Computed values

| Crystal | Symmetry | Case | Functional | Remark | Result | observed |
|---|---|---|---|---|---|---|
| monoclinic KO₃Cl | P2₁/m | - | DFT (r2SCAN) | - | V/N 16.9 Å³ per atom | volume 17.05 Å³/atom (diffraction) |
| CuZr₂Sb₃ | P4̄m2 | neutral vacancy on the Sb sublattice (VSb) (5-fold site), 24-site supercell, all Δμ = 0 relative to the elemental phases | SevenNet-l3i5 (machine-learned potential) | - | formation enthalpy 2.02 eV | - |
| BaAl₂ | Fd3̄m | neutral vacancy on the Al sublattice (VAl), simulation box of 24 atoms | DFT-PBEsol | - | density of states within about 0.4 eV of the Fermi energy 0.527 states/eV per atom | - |
| Hf₂Sn₂S₃Se₅ | Pm | neutral vacancy on the Se sublattice (VSe) (site 4 of 5), simulation box of 24 atoms | DFT-PBE | doubtful | net spin magnetization integrated over the cell 0.222 μ_B; largest local magnetic moment (spin contribution) 0.055 μ_B | - |
| ordered Sn₀.₅Si₀.₅O₂ (0 1 0) surface | P2₁/c | 6.8 Å thick layer | HSE06@PBE | - | calculated min. direct gap 3.773 eV | - |
| epsilon-GaTe | P6̄m2 | two-dimensional (2D) nanosheet, 2-layer | r2SCAN+D3(BJ) | - | IP 5.10 eV | GaTe (C2/m): ionisation energy 4.95 eV |
| LiAlO2 | P41212 | Co substituting for Al, 1 in 8 | hybrid DFT (HSE06) | doubtful | calculated widest DOS gap near the Fermi level E_F 3.602 eV | - |
| AlInGa₂O₆ | R3 | - | DFT-PBEsol | - | CBM effective mass 0.25 m_0 | - |
| trigonal FeGa₂S₄ | - | - | LDA (VWN) | - | net magnetization 0.52 μ_B/atom | - |
| CaCu5-type SrCu₅ | - | Sr-site Zr (ZrSr), 25% Zr substitution | DFT-PBEsol | - | a-axis length 5.056 Å; lattice parameter c 4.007 Å; mean distance between the dopant and its 18 nearest neighbours 3.057 Å; volume change per atom -3.474 % | - |
| KNaLi₂Te₂ (1 1 0) surface | Pmma | 9.3 Å thick layer | hybrid DFT (HSE06) | - | IP 4.80 eV | - |
| ReCoB | - | (100) film, about 8 Å thick, with Pt for the outermost Co | DFT-PBEsol | - | workfunction 5.54 eV | - |